Task: estimate the DFT (PBE) result for FeCoPdNi (space group Pmmm, #47) (+1.5% [010] uniaxial strain).
Answer: net magnetic moment 1.41 μB per atom
In experiments on unstrained Fe0.25Co0.25Ni0.25Pd0.25 (alloy, Fm-3m), the saturation moment per atom is 1.458 μB (50 K, isothermal magnetization curve).

Q: What does DFT (PBE) give for GaAl2N3 (space group Cm, #8) (+2% [100] uniaxial strain)?
A: The theoretical smallest direct gap is 3.006 eV.
In experiments on GaAl2N3 (alloy, P63mc), the band gap is 4.87 eV (film, optical transmittance and reflectance).

Task: estimate the PBE+D3(BJ) result for Nb2W2Se7Te (space group P3m1).
Answer: density 8.128 g/cm³, mean distance to the nearest neighbour 2.581 Å, lattice constant a 3.377 Å, lattice constant c 25.53 Å and mean distance from the Nb site to its 6 nearest neighbours 2.586 Å

Task: estimate the TPSS result for LuGaAl2O6 (space group R3).
Answer: mean electron effective mass 0.35 electron masses

Q: What does DFT (LDA) give for ordered Sn0.5Ge0.5 (space group P6_3mc, #186)?
A: The volume is 27.6 Å³ per atom.

Task: estimate the SevenNet-0 (machine-learned potential) result for potassium chromite (KCrO2) (space group C2/m, #12).
Answer: volume 12.7 Å³ per atom
Experimentally, KCrO2 (R-3m) has a volume of 11.97 Å³/atom (diffraction).

Q: What does DFT (LDA) give for a two-dimensional structure of chromium germanium telluride (CrGeTe3) (isotropic in-plane strain of -2.4%) (remark: doubtful: the k-mesh, or the interpolation on it, may be too coarse)?
A: The net magnetic moment is 0.59 μB per atom.

Task: estimate the GW (G₀W₀@PBE) result for Li2GeTeO6 (space group R3, #146) (-1.5% (11-20) biaxial strain).
Answer: theoretical band gap 3.67 eV
In the lab, unstrained Li2GeTeO6 (R3) shows a band gap of 4.65 eV (powder, diffuse reflectance).